Crystal  Space group  Theory  Result  observed
lanthanum vanadium chromium boride LaVCrB₆  No. 44  r2SCAN  density ρ 5.74 g/cm³; decomposition energy ΔEd (compound minus competing phases) 43 meV per atom; cohesive energy 6.07 eV per atom; DOS at EF 0.40 per eV per atom  -
Ge₂SbTe₃Cl  No. 160  r²SCAN+rVV10  magnetic moment 0.00 μB per atom  -
Zr2BN  Cmcm  PBEsol, Reuss's bound at 300 K  PBEsol-calculated K_Reuss at room temperature 209 GPa  -
calcium phosphide Ca₅P₈  No. 12  r²SCAN+rVV10  magnetic moment 0.00 μB per atom  -
L12 Cu3Au  Pm-3m  r2SCAN  atomic volume 13.0 Å³/atom  volume 13.08 Å³/atom (diffraction)
V₂Ru intermetallic  No. 164  r2SCAN  magnetic moment 0.00 μB per atom  -
LiMgPdSn intermetallic  No. 216  r2SCAN  heat of formation -0.60 eV per atom  -
CsB(OH)₄·2H₂O  No. 114  HSE06  theoretical band-gap energy 6.98 eV  -